DFT results

crystal, space group, method, remark, volume [Å³/atom], lab value
Ag3Mn3VTe8, R-3m, DFT (r2SCAN), -, 25.7, -
V5C6, "Cmmm, orthorhombic", DFT-PBEsol, -, 8.3, -
SrPb3, Pm-3m, hybrid DFT (HSE06), -, 31.2, SrPb3 (P4/mmm): volume = 30.84 Å³/atom (diffraction)
ScNi3Si2, "P6/mmm, hexagonal", DFT (r2SCAN), -, 12.9, -
SrBr2, R-3m, r2SCAN+rVV10, -, 36.3, SrBr2 (P4/n): volume = 32.08 Å³/atom (diffraction)
V2PdAuS4, "P312, trigonal", DFT-PBEsol, -, 15.8, -
C6H10O3, "P3_2, trigonal", r2SCAN+D3(BJ), doubtful: two programs disagree under rVV10, 8.3, "volume = 8.81 Å³/atom (180 K, diffraction)"
Au5SbS4, "P-1, triclinic", DFT (r2SCAN), -, 22.2, -